First-principles data

## tetragonal Sr5Ga (P4/mmm), keeping the Ca5Ga lattice
GGA-PBEsol results
c-axis resistivity scaling figure of merit (ρ0λ): 93.15 10⁻¹⁶ Ω m²

## cubic MgScPtZn (F-43m)
r²SCAN results
electronic DOS in a window of about ±0.2 eV centered on the Fermi energy: 0.489 states/eV per atom
average Fermi velocity: 6.594 10⁵ m/s
direction-averaged Drude plasma frequency: 5.894 eV
bulk resistivity × MFP, directional mean: 9.934 10⁻¹⁶ Ω m²

## triclinic GaPOTeSe2 (P1)
GGA-PBEsol results
minimum optical phonon frequency ω_min at the Γ point (imaginary modes negative): 44.86 cm⁻¹
mean electronic dielectric constant ε∞: 7.813
mean long-wavelength refractive index: 2.795

## tetragonal HfNi2Si2 (I4/mmm)
N12 results
ΔEf: -0.99 eV/atom

## tetragonal SrWS4 (I41/a)
PBE0+SOC results
volume: 26.6 Å³/atom

## monoclinic ordered In0.75Al0.25Sb0.25P0.75 (Pm)
r²SCAN results
average electron effective mass: 0.12 m_0

## Hf3TaS6TeSe (Cm)
r2SCAN+rVV10 results
remark: doubtful: it includes the strain energy of another functional's geometry
mixing enthalpy with respect to C2/m Hf3TaS6Se2 and C2/m Hf3TaS6Te2: 2.336 meV/atom

## monoclinic In4SnO8 (C2/m)
SG4 results
calculated bandgap energy: 1.27 eV

## AgY2 (P4/mmm)
r²SCAN results
300 K lattice-scattering resistivity in the basal plane: 38.48 μΩ cm
c-axis ρe-ph at 300 K: 135.9 μΩ cm
electron-phonon mass enhancement parameter λ: 0.509
electron MFP at 300 K: 3.167 nm

## tetragonal WPt2Cu (P4/mmm), +1.5% equibiaxial strain in (100)
rev-vdW-DF2 results
volume: 14.8 Å³/atom

## trigonal NaCaInF6 (P3)
SevenNet-0 (machine-learned potential) results
G_Hill: 35.91 GPa
E_Hill: 94.03 GPa
C11: 132.2 GPa
C12: 54.43 GPa
C13: 60.54 GPa
C33: 123.0 GPa

## orthorhombic ordered In2S2Te0.5Se0.5 (Imm2)
r²SCAN results
minimum optical phonon frequency ω_min at the Γ point (imaginary modes negative): 35.75 cm⁻¹
mean electronic dielectric constant ε∞: 4.966
mean long-wavelength refractive index: 2.228

## tetragonal ordered Mg0.5Hg0.5SnP2 (I-4), uniaxial strain ∥ [001]: +0.8%
HSE06 results
remark: without LO-TO splitting
top zone-centre optical mode: 367 cm⁻¹

## rhombohedral BiFeO3 (R3c)
PET-OMat-S (machine-learned potential) results
volume: 12.9 Å³/atom
experiment: volume = 12.47 Å³/atom (295 K, diffraction)

## rhombohedral Ti3NbC4 (R-3m)
optB88-vdW results
ΔEf: -0.92 eV/atom

## monoclinic In3Te2 (C2/m)
BEEF-vdW results
electronic DOS in a window of about ±0.4 eV centered on the Fermi energy: 0.391 states/eV per atom

## tetragonal VPtGa2 (P4/mmm)
r²SCAN results
volume: 14.3 Å³/atom

## C (Fd-3m)
PET-OMat-S (machine-learned potential) results
volume: 5.7 Å³/atom
experiment: volume = 5.67 Å³/atom (diffraction)

## RbIn2TlSe4 (P-6m2)
HSE06 results
calculated direct band gap: 1.703 eV

## rhombohedral PtCoO2 (R-3m)
MS2 results
electronic DOS in a window of about ±0.2 eV centered on the Fermi energy: 0.133 states/eV per atom

## trigonal LaInSi2 (P-3m1)
LDA results
calculated bandgap energy: 0.00 eV

## orthorhombic Sr2CdP2 (Cmc21)
optB88-vdW results
hole effective mass (harmonic mean over directions): 0.320 m_0

## tetragonal SrCuGe (I41md)
GGA-PBEsol results
volume: 22.2 Å³/atom

## rhombohedral ZnTiF6 (R-3)
r²SCAN results
remark: without LO-TO splitting
top zone-centre optical mode: 656 cm⁻¹